Computed values

When PrAuAl (Pnma, #62) is calculated with DFT-PBEsol, the volume per atom is 21.4 Å³ per atom.
We ran DFT-r2SCAN on PdCo2AuIn6 (Pm, #6) and found that its volume per atom is 19.2 Å³ per atom.
We ran DFT-PBEsol on CaZn3In4N4 (I4mm, #107) and found that its volume per atom is 16.0 Å³ per atom.
We ran DFT-HSE06 on B8As3P5 (Cm, #8) and found that its volume per atom is 12.3 Å³ per atom.
We ran rev-vdW-DF2 on ordered Hf0.25Ti0.75Se2 (P-3m1, #164) and found that its volume per atom is 22.2 Å³ per atom.
We ran PET-OMAD-S (machine-learned potential) on Pd3B (P6322, #182) and found that its volume per atom is 13.0 Å³ per atom. Measurements on Pd3B (Pnma) find a volume of 12.49 Å³/atom (diffraction).
We ran r2SCAN+rVV10+SOC on W2IrPt (P4/mmm, #123) and found that its volume per atom is 14.9 Å³ per atom.
We ran PET-OMat-S (machine-learned potential) on AuSn3Sb (P21/c, #14) and found that its volume per atom is 28.5 Å³ per atom.
When ordered Hf2TiSi0.5Ge1.5 (Amm2, #38) is calculated with SCAN+rVV10, the volume per atom is 17.3 Å³ per atom.
We ran DFT-PBEsol on Ni5Cu3Au (Imm2, #44) and found that its volume per atom is 11.4 Å³ per atom.
When Mg2ScTiRh2Pt2 (P-42m) is calculated with DFT-r2SCAN, the volume per atom is 15.5 Å³ per atom.
We ran DFT-r2SCAN on Ba4CuAgAu2O8 (I4/mmm) and found that its volume per atom is 17.6 Å³ per atom.
We ran DFT-PBEsol on Sc3ZrO (Cm, #8) and found that its volume per atom is 18.5 Å³ per atom.
When NbNiSi (P4/nmm, #129) is calculated with DFT-PBEsol, the volume per atom is 13.3 Å³ per atom.
When Ba3Ta2TiO9 (P-3m1, #164) is calculated with DFT-PBEsol, the volume per atom is 13.2 Å³ per atom.
We ran DFT-r2SCAN on ordered Mg0.2Cd0.8Te (R3m, #160) and found that its volume per atom is 35.0 Å³ per atom.